DFT results

Compound, Symmetry, Theory, Remark, Result, lab value
MgBeH4, I-4, HSE06, -, calculated bandgap energy 5.65 eV, -
CrSeI, I41md, PBE, -, total magnetic moment per atom 1.00 μ_B/atom, -
PbFCl-type SrClF, -, HSE06, -, calculated minimum vertical gap between the valence and conduction bands 7.36 eV, -
TlW2O6, Ima2, r²SCAN, -, calculated bandgap energy 0.00 eV, -
MnVBO4, Pnma, r²SCAN, the magnetic order is undecided, total magnetic moment per atom 0.00 μ_B/atom, -
Cs2PbZnF6, Fm-3m, an optimally tuned hybrid with spin-orbit coupling, -, calculated bandgap energy 6.90 eV, -
MoO2(OH), Cmc21, PBEsol, -, energy width of the frontier d-orbital band 2.28 eV; largest hopping integral in the frontier d bands 0.391 eV; number of dimensions spanned by the strong hopping paths 1; spread in frontier d-orbital energies εd 0.00 eV, -
Rb2CaMgH6, Fm-3m, r²SCAN, -, cell volume per atom 15.8 A^3/atom, -
KMn2F7, C2/c, PBE, -, total magnetic moment per atom 0.80 μ_B/atom, -
tetragonal TlInTe2, I4/mcm, a fit to the RPA's screening (on r2SCAN's bands), -, inverse screening length 1.16 Å⁻¹, -
Mn2CoCuSb2, P-4m2, r²SCAN, -, cell volume per atom 17.4 A^3/atom, -
PdIrF8, Imm2, PBE, -, calculated bandgap energy 0.17 eV, -
Co3Ni2Zn, P4/mmm, "PET-OMat, harmonic, on a structure that the potential relaxed and DFT didn't", -, "lowest Γ-point optical phonon frequency from a machine-learned potential (negative if imaginary) 107 cm⁻¹; ω_max(Γ) (MLIP, no LO-TO splitting) 254 cm⁻¹; lowest vibrational wavenumber among modes that double the unit cell (machine-learned force field, negative when imaginary) 52 cm⁻¹; imaginary soft-mode frequency from an ML potential (most negative value, 0 if none) 0 cm⁻¹; phonon ω_max (MLIP) 272 cm⁻¹; ⟨ωph⟩ (ML potential) 185 cm⁻¹", -
Cs2CdCl4, C2/m, PBE, -, calculated bandgap energy 4.05 eV, "Cs2CdCl4 (Ruddlesden-Popper n=1, I4/mmm): optical gap 4.91 eV (nanostructure, 11 nm, diffuse reflectance UV-vis)"
CuB5S4, I-4, r²SCAN, -, total magnetic moment per atom 0.00 μ_B/atom, -
α-SnSe, -, optB86b-vdW, -, cell volume per atom 27.0 A^3/atom, SnSe (Fm-3m): volume 27.27 Å³/atom (diffraction)